Simulation summary

MACE-MPA-0 (machine-learned potential) run on CaO2Zn (I41/amd, #141) (remark: without LO-TO splitting) finished: highest zone-center phonon frequency = 470 cm-1
PBEsol run on gamma-copper monoiodide (F-43m, #216) (remark: without LO-TO splitting) finished: highest zone-center phonon frequency = 145 cm-1; vs expt.: highest zone-centre phonon 133 cm⁻¹ (single crystal, 80 K, Raman)
PET-OMat-S (machine-learned potential) run on Mn2Ni3Pd3 (P4mm, #99) (remark: without LO-TO splitting) finished: highest zone-center phonon frequency = 254 cm-1
SevenNet-0 (machine-learned potential) run on V2TaNbO8 (C222) (remark: without LO-TO splitting) finished: highest zone-center phonon frequency = 811 cm-1
MACE-MPA-0 (machine-learned potential) run on InAl2GaO6 (R3) (remark: without LO-TO splitting) finished: highest zone-center phonon frequency = 666 cm-1
SevenNet-0 (machine-learned potential) run on Ca2NF (P-3m1) (remark: without LO-TO splitting) finished: highest zone-center phonon frequency = 475 cm-1
PBEsol run on gallium monosulfide, freestanding sheet (remark: without LO-TO splitting) finished: highest zone-center phonon frequency = 361 cm-1
PBE run on Al2AsGaP2 (Imm2, #44), applied [001]–[100] shear of +4.5% (remark: without LO-TO splitting) finished: highest zone-center phonon frequency = 429 cm-1
GFN1-xTB (tight binding) run on molybdenum(IV) selenide, freestanding sheet, in-plane ε_xx = ε_yy = -0.5% (remark: without LO-TO splitting) finished: highest zone-center phonon frequency = 304 cm-1
EAM (force field) run on Ni5Pt (C2/m, #12) (remark: without LO-TO splitting) finished: highest zone-center phonon frequency = 304 cm-1
PET-OMat-S (machine-learned potential) run on WCrGa8 (C2/m) (remark: without LO-TO splitting) finished: highest zone-center phonon frequency = 208 cm-1
PBE run on rhombohedral diindium trioxide, +2% (0001) biaxial strain (remark: without LO-TO splitting) finished: highest zone-center phonon frequency = 542 cm-1; vs expt.: In2O3 (R-3c): highest zone-centre phonon 590 cm⁻¹ (the highest Raman-active mode, of Eg symmetry, at room temperature, by Raman scattering, on a powder)
PBE run on GeN2Sn (R-3m, #166) (remark: without LO-TO splitting) finished: highest zone-center phonon frequency = 492 cm-1
PET-OMat-S (machine-learned potential) run on AlCoCuIn (P4mm, #99) (remark: without LO-TO splitting) finished: highest zone-center phonon frequency = 303 cm-1
PBE+D3(BJ) run on rhombohedral elemental antimony (R-3m, #166), at 4.5 GPa (remark: without LO-TO splitting) finished: highest zone-center phonon frequency = 123 cm-1; vs expt.: Sb (rhombohedral beta-antimony, R-3m) at ambient pressure: highest zone-centre phonon 150.1 cm⁻¹ (Raman microscopy)
rev-vdW-DF2 run on CsRbYTlCl6 (F-43m) (remark: without LO-TO splitting) finished: highest zone-center phonon frequency = 289 cm-1
PET-OMAD-S+D3(BJ) (machine-learned potential) run on Al4SSe2Te (P3m1, #156), applied [1-100]–[0001] shear of +1.5% (remark: without LO-TO splitting) finished: highest zone-center phonon frequency = 457 cm-1
LDA run on Ga2LiPd (Fm-3m, #225), at 5 GPa (remark: without LO-TO splitting) finished: highest zone-center phonon frequency = 388 cm-1
PBEsol run on bismuth tellurium chloride, freestanding sheet, uniaxial Δa/a_0 = +0.8%, with a the shortest lattice vector (remark: without LO-TO splitting) finished: highest zone-center phonon frequency = 191 cm-1
r2SCAN run on spinel cadmium gallium oxide, +1% (001) biaxial strain (remark: without LO-TO splitting) finished: highest zone-center phonon frequency = 715 cm-1
r2SCAN run on Au3Cu (Pm-3m, #221), +2% strain along [001], no Poisson relaxation (remark: without LO-TO splitting) finished: highest zone-center phonon frequency = 150 cm-1
PBEsol run on C2SiZr (P3m1, #156), +0.8% (0001) biaxial strain (remark: without LO-TO splitting) finished: highest zone-center phonon frequency = 818 cm-1
SevenNet-0+D3(BJ) (machine-learned potential) run on rock-salt strontium monoxide (Fm-3m, #225), at 20 GPa (remark: without LO-TO splitting) finished: highest zone-center phonon frequency = 303 cm-1; vs expt.: SrO (Fm-3m) at ambient pressure: highest zone-centre phonon 227 cm⁻¹ (infrared dielectric response)
rev-vdW-DF2 run on α-plumbous oxide, +1.5% (001) biaxial strain (remark: without LO-TO splitting) finished: highest zone-center phonon frequency = 374 cm-1